[evGW@r2SCAN] AgRbTe (P6_3/mmc, #194): calculated lowest direct bandgap = 1.525 eV
[GGA-PBEsol] BaCuIrZn (R3m, #160): elastic stiffness c13 = 23.08 GPa, elastic stiffness c33 = 104.8 GPa, elastic stiffness c44 = 11.20 GPa, Poisson's ratio (Voigt–Reuss–Hill average) = 0.334, longitudinal sound speed in the polycrystalline material = 3.482 km/s, polycrystalline transverse sound velocity = 1.738 km/s
[DFT-LDA] Cl3Cr (R-3c, #167), keeping the MoCl3 lattice: magnetic moment = 0.00 Bohr magnetons per atom [experimental value: unstrained Cl3Cr (R-3): saturation moment per atom 0.72 μB (in a saturating field, magnetometry)]
[DFT-LDA] LuO6SbSn (P312, #149): calculated Eg = 2.79 eV
[HSE] TiZnIn2 (P4/mmm) (remark: doubtful: differences from other cells or methods may come from unequal k-meshes, smearings or other settings): bulk modulus K = 93 GPa
[GGA-PBEsol] Au4InSn3 (Pmm2, #25): frequency of the lowest Γ-point optical mode (negative values denote imaginary frequencies) = 31.88 cm-1
[HSE] Br3Cl5Sr4 (Pm, #6), [100], [010] shear strain component = +1.8%: calculated Eg = 6.17 eV
[PET-OMAD-S (machine-learned potential)] AgAsBa2 (R-3m, #166): elastic stiffness c44 = 15.98 GPa, Poisson's ratio (Voigt–Reuss–Hill average) = 0.294, longitudinal sound speed in the polycrystalline material = 2.749 km/s, polycrystalline transverse sound velocity = 1.484 km/s, Debye temperature from elastic constants = 146.6 K
[r²SCAN] Al2As2GaP (Imm2, #44): calculated Eg = 1.79 eV
[r2SCAN+SOC] LuCuCd (P63/mmc): density of states N(E) averaged over approximately EF ± 0.2 eV = 0.583 states/eV per atom
[PET-MAD-S 1.6 (machine-learned potential)] Ag3Al5 (P2/m, #10): frequency of the lowest Γ-point optical mode (negative values denote imaginary frequencies) = 73.69 cm-1
[HSE12s] Zn4RhNi (I4/mmm): density of states N(E) averaged over approximately EF ± 0.2 eV = 0.330 states/eV per atom